crystal  space group  case  method  result  experimental value
WMoSeS₃  Pnma, No. 62  -  r²SCAN  E_f -0.88 eV atom⁻¹  -
Li₂CaMg₄Al₂N₆  P1̄, No. 2  -  r²SCAN  mass density 2.82 g/cm^3; decomposition energy ΔEd (compound minus competing phases) 71 meV per atom; E_coh per atom 4.22 eV atom⁻¹  -
Gd₇Ti₅O₂₀  P1, No. 1  -  r²SCAN  bulk modulus 137 GPa  -
YPdPt₂(101) surface  P4/mmm, No. 123  -  LDA  surface energy 2.14 J/m²  -
Sc₂AuB₃  P3̄m1, No. 164  -  r²SCAN  bulk modulus 157 GPa  -
RbAg₂VO₄(100) surface  I4̄2m, No. 121  atoms: as cut  r2SCAN+rVV10  semilocal IP 5.88 eV; electron affinity Eea calculated with a semilocal XC functional 4.21 eV  -
CaSiN₂  Pbca, No. 61  -  r2SCAN+rVV10  mean atomic volume 11.9 Å³ per atom  volume = 12.11 Å³/atom (150 K, diffraction)
Ti₂Ta₃Hg₂C₄  P3̄m1, No. 164  -  r²SCAN  computed Eg 0.00 eV  -
TlPaO3  Pm-3m  -  r²SCAN  Wulff-averaged surface energy 0.85 J/m²; dominant facet family's share of the equilibrium crystal shape (ECS) area 57 %; degree of flatness of the equilibrium particle shape 1; elongation of the Wulff shape 1; sphericity of the equilibrium crystal shape 0.92; formation energy of a 5 nm nanoparticle -2.831 eV atom⁻¹  -
MnIrB2  Amm2  -  r²SCAN  mass density 11.67 g/cm^3; decomposition energy ΔEd (compound minus competing phases) 104 meV per atom; E_coh per atom 5.94 eV atom⁻¹; DOS(EF) 0.34 per eV per atom  -
CaIr2  P63/mmc  -  r²SCAN  E_f -0.55 eV atom⁻¹  -
Mg2Nb2O7  C2/m  (11-1) surface  r²SCAN  surface energy 0.93 J/m²  -